Simulation summary

At the r²SCAN level, tetragonal Ta2Ir in I4/mcm shows an atomic volume of 17.3 Å³/atom.
According to PET-OMAD-S (machine-learned potential), monoclinic Hf2ZrS6 in Cm (uniaxial strain ∥ [100]: +1%) has an atomic volume of 21.8 Å³/atom.
At the BLYP level, Co2HfSi2 in I4/mmm (+3% biaxial strain in the (100) plane) shows an atomic volume of 14.4 Å³/atom.
According to PBEsol, rhombohedral In2Ga2AlSb5 in R3m has an atomic volume of 31.1 Å³/atom.
At the r2SCAN+D3(BJ) level, trigonal WMo3SSe7 in P3m1 shows an atomic volume of 20.1 Å³/atom.
According to PBEsol, stannite Cu2ZnSiSe4 has an atomic volume of 20.8 Å³/atom.
At the r2SCAN+D3(BJ) level, trigonal TaMoS3Te in P3m1 (-2% (0001) biaxial strain) shows an atomic volume of 19.7 Å³/atom.
According to MACE-MPA-0 (machine-learned potential), orthorhombic Mg3V2O8 in Cmce has an atomic volume of 11.5 Å³/atom.
At the rev-vdW-DF2 level, trigonal KSi in P3m1 shows an atomic volume of 33.5 Å³/atom. Experiment gives KSi (P-43n) a volume of 31.40 Å³/atom (293 K, diffraction).
According to HSE06, orthorhombic WRuCoPt in Pmmm has an atomic volume of 13.9 Å³/atom.
According to PET-OMat-S (machine-learned potential), monoclinic Lu3HfPd4 in Cm has an atomic volume of 20.4 Å³/atom.
At the LDA level, monoclinic BaMg2SbBi in Cm shows an atomic volume of 31.7 Å³/atom.